First-principles data

Formula	Space group	Case	measured	Method	Remark	Result
Ce2Cl5N2	Cmmm, No. 65	external pressure of 3 GPa	-	HSE06 hybrid DFT	doubtful	electronic density of states near the Fermi level (within about 0.2 eV) 0.456 states/eV per atom
Mn6N2SnZn	P4/mmm, No. 123	ε = +3% along [100], all other strain components zero	-	DFT (PBEsol)	-	electronic density of states near the Fermi level (within about 0.2 eV) 0.809 states/eV per atom; spin polarization around the Fermi energy -25.08 %; maximum spin magnetic moment on a single atom 1.206 μB; elastic strain energy 12.84 meV atom⁻¹; uniaxial normal stress (compression negative) 11.85 GPa
C2Lu3	P-3m1, No. 164	at the lattice parameters of Sc3C2	-	r2SCAN meta-GGA	-	electronic density of states near the Fermi level (within about 0.2 eV) 0.597 states/eV per atom; GH 45.68 GPa; aggregate Young's modulus Y (VRH) 120.2 GPa; C11 244.6 GPa; C12 87.00 GPa; C13 48.73 GPa
Al3Mn2Ni	P4/mmm, No. 123	-	-	PBEsol+SOC	-	electronic density of states near the Fermi level (within about 0.2 eV) 0.497 states/eV per atom; maximum spin magnetic moment on a single atom 2.118 μB; highest atom-resolved orbital moment mL in absolute value 0.031 μB
Rh3IrAl4	P4/mmm	-	-	DFT (PBEsol)	-	electronic density of states near the Fermi level (within about 0.2 eV) 0.294 states/eV per atom
B20 manganese silicide	-	[001] axis strained uniaxially by +1.5%	unstrained MnSi (cubic B20, P213): ordered moment 0.4 μB (for Mn, 0 K)	r2SCAN meta-GGA	-	electronic density of states near the Fermi level (within about 0.2 eV) 0.261 states/eV per atom; spin polarization around the Fermi energy -45.04 %; maximum spin magnetic moment on a single atom 2.281 μB
FePdRh	P4/nmm, No. 129	-	-	LDA (VWN)	-	electronic density of states near the Fermi level (within about 0.2 eV) 1.147 states/eV per atom; spin polarization around the Fermi energy 5.05 %; maximum spin magnetic moment on a single atom 2.663 μB
BaIrF6 (barium hexafluoroiridate(IV))	R-3m, No. 166	-	-	vdW-DF	-	electronic density of states near the Fermi level (within about 0.2 eV) 0.890 states/eV per atom; spin polarization around the Fermi energy -98.15 %; maximum spin magnetic moment on a single atom 0.662 μB
GeHfTa	I4/mmm, No. 139	-	-	rev-vdW-DF2+SOC	-	electronic density of states near the Fermi level (within about 0.2 eV) 0.496 states/eV per atom
Pt7Ni	Fm-3m	-3% uniaxial strain along [111]	-	optB86b-vdW	-	electronic density of states near the Fermi level (within about 0.2 eV) 1.627 states/eV per atom; spin polarization around the Fermi energy -24.02 %; maximum spin magnetic moment on a single atom 0.838 μB
Hg2CdTe3	I4/mmm	-	-	HSE06 hybrid DFT	-	electronic density of states near the Fermi level (within about 0.2 eV) 0.391 states/eV per atom
WTa2Se6	P-6m2	-	-	DFT-LDA	-	electronic density of states near the Fermi level (within about 0.2 eV) 0.560 states/eV per atom
InMgNiPt	F-43m, No. 216	external pressure of 2 GPa	-	TM	-	electronic density of states near the Fermi level (within about 0.2 eV) 0.511 states/eV per atom; mean Fermi velocity ⟨vF⟩ 6.659 10⁵ m/s
Ge2PtZr	P4/nmm, No. 129	-	-	HSE06 hybrid DFT	-	electronic density of states near the Fermi level (within about 0.2 eV) 0.383 states/eV per atom
L12 HfPt3	Pm-3m, No. 221	-	-	r2SCAN meta-GGA	-	electronic density of states near the Fermi level (within about 0.2 eV) 0.058 states/eV per atom; GH 121.9 GPa; aggregate Young's modulus Y (VRH) 315.6 GPa; C11 388.3 GPa; C12 189.1 GPa; C44 139.6 GPa
Hg2PbTe3	P-3m1, No. 164	external pressure of 3 GPa	-	r2SCAN meta-GGA	-	electronic density of states near the Fermi level (within about 0.2 eV) 0.269 states/eV per atom